Simulation summary

We ran vdW-DF3-opt2 on SbSeBr in P21/m and found that its mean atomic volume is 30.2 Å³ per atom.
We ran MACE-MPA-0 (machine-learned potential) on HfTi2Re in Immm and found that its mean atomic volume is 17.3 Å³ per atom.
We ran r2SCAN+SOC on InAl4Sb4P in Cm and found that its mean atomic volume is 28.4 Å³ per atom.
When Zr2PtS6 in P-3m1 is calculated with rVV10, the mean atomic volume is 21.8 Å³ per atom.
We ran optPBE-vdW on W3MoS2Se6 in P3m1 and found that its mean atomic volume is 21.0 Å³ per atom.
We ran rVV10 on SnGe3Se3Te in Pm ((001) plane strained biaxially by -0.8%) and found that its mean atomic volume is 27.2 Å³ per atom.
When Ag2HgGeS2Te2 in C2 is calculated with PBEsol, the mean atomic volume is 26.2 Å³ per atom.
We ran PBEsol+U on MgTiF6 in Fm-3m and found that its mean atomic volume is 14.4 Å³ per atom.
We ran HSE06 on Pb5SSe3Te in I4mm (-0.75% uniaxial strain parallel to [001]) and found that its mean atomic volume is 30.1 Å³ per atom.
We ran r²SCAN on ZrSi in Fm-3m and found that its mean atomic volume is 19.7 Å³ per atom. Experimentally, ZrSi (Cmcm) has a volume of 17.49 Å³/atom (diffraction).
We ran PET-OMAD-S (machine-learned potential) on Sn2O3 in P21/c and found that its mean atomic volume is 13.9 Å³ per atom.
When NaMg2InSeS3 in Cm is calculated with r²SCAN, the mean atomic volume is 25.4 Å³ per atom.